When WMo5Pt2 [P-4m2] is calculated with PBEsol, the elastic constant C33 is 547.7 GPa, the elastic constant C44 is 61.37 GPa, the Poisson's ratio (Hill average) is 0.349, the longitudinal speed of sound in a polycrystal is 5.465 km/s, the transverse speed of sound in a polycrystal is 2.632 km/s and the elastic Debye temperature is 355.1 K.
When YCu [R-3m] is calculated with PBEsol, the elastic constant C33 is 132.7 GPa, the elastic constant C44 is 37.98 GPa, the Poisson's ratio (Hill average) is 0.286, the longitudinal speed of sound in a polycrystal is 4.539 km/s, the transverse speed of sound in a polycrystal is 2.485 km/s and the elastic Debye temperature is 303.5 K. In experiments on YCu (Pm-3m), the Poisson's ratio is 0.3 (from measured elastic constants). In experiments on YCu (Pnma), the Debye temperature is 260 K (calorimetric, calorimetry 2-80 K).
When hexagonal boron monoarsenide [P6̄m2] is calculated with rev-vdW-DF2, the elastic constant C33 is 22.80 GPa, the elastic constant C44 is 5.27 GPa and the Poisson's ratio (Hill average) is 0.233. As measured, BAs (cubic, F-43m) has a Poisson's ratio of 0.22.
We ran PBEsol on rhombohedral ordered Ga₀.₅Al₀.₅N [R3̄m] and found that its elastic constant C33 is 591.6 GPa, its elastic constant C44 is 154.8 GPa, its Poisson's ratio (Hill average) is 0.206, its longitudinal speed of sound in a polycrystal is 9.147 km/s, its transverse speed of sound in a polycrystal is 5.565 km/s and its elastic Debye temperature is 884.9 K.
When tetragonal YScN₂ [P4̄m2] (cell parameters taken from YGaN₂) is calculated with PBEsol, the elastic constant C33 is 184.9 GPa, the elastic constant C44 is 43.23 GPa, the Poisson's ratio (Hill average) is 0.447, the longitudinal speed of sound in a polycrystal is 6.778 km/s, the transverse speed of sound in a polycrystal is 2.091 km/s and the elastic Debye temperature is 291.1 K.
When ε-zirconium(II) hydride [I4/mmm] is calculated with r2SCAN, the elastic constant C33 is 162.8 GPa, the elastic constant C44 is 31.24 GPa, the Drude plasma energy (mean over directions) is 3.728 eV, the Drude plasma energy (in the basal plane) is 3.696 eV, the Drude plasma energy (along c) is 3.791 eV and the resistivity times mean free path, ρλ (mean over directions) is 19.53 10⁻¹⁶ Ω m².
We ran r2SCAN on tetragonal RuIr [P4/mmm] (cell parameters taken from NbIr) and found that its elastic constant C33 is 369.3 GPa, its elastic constant C44 is 178.8 GPa, its Drude plasma energy (mean over directions) is 8.939 eV, its Drude plasma energy (in the basal plane) is 9.083 eV, its Drude plasma energy (along c) is 8.645 eV and its resistivity times mean free path, ρλ (mean over directions) is 4.229 10⁻¹⁶ Ω m².
We ran PBEsol on delafossite CuAlO2 [R-3m] (at 4 GPa) and found that its elastic constant C33 is 624.1 GPa, its elastic constant C44 is 35.89 GPa, its Poisson's ratio (Hill average) is 0.315, its longitudinal speed of sound in a polycrystal is 7.700 km/s, its transverse speed of sound in a polycrystal is 3.998 km/s and its elastic Debye temperature is 624.5 K.
We ran PBEsol on tetragonal TaVN [P4/nmm] and found that its elastic constant C33 is 495.6 GPa, its elastic constant C44 is 130.9 GPa, its Drude plasma energy (mean over directions) is 5.045 eV, its Drude plasma energy (in the basal plane) is 5.764 eV, its Drude plasma energy (along c) is 3.146 eV and its resistivity times mean free path, ρλ (mean over directions) is 11.21 10⁻¹⁶ Ω m².
When cassiterite (tin(IV) oxide) (rutile-type starting structure) is calculated with PBEsol, the elastic constant C33 is 406.3 GPa, the elastic constant C44 is 89.64 GPa and the Poisson's ratio (Hill average) is 0.301. When SnO2 (P42/mnm) is measured, the C33 is 449.6 GPa (single crystal), the C44 is 103.1 GPa (single crystal, 300 K) and the Poisson's ratio is 0.291 (polycrystal, 293 K).
When hexagonal lanthanum sesquioxide [P3̄m1] (pressurized to 6 GPa) is calculated with PBEsol, the elastic constant C33 is 148.0 GPa, the elastic constant C44 is 78.53 GPa, the Poisson's ratio (Hill average) is 0.339, the longitudinal speed of sound in a polycrystal is 5.545 km/s, the transverse speed of sound in a polycrystal is 2.736 km/s and the elastic Debye temperature is 368.6 K. Experimentally, La2O3 (P-3m1) at ambient pressure has a Debye temperature of 433 K.
We ran PBEsol on alpha-alane (aluminum trihydride) and found that its elastic constant C33 is 123.0 GPa, its elastic constant C44 is 57.14 GPa, its Poisson's ratio (Hill average) is 0.056, its longitudinal speed of sound in a polycrystal is 8.045 km/s, its transverse speed of sound in a polycrystal is 5.518 km/s and its elastic Debye temperature is 893.9 K.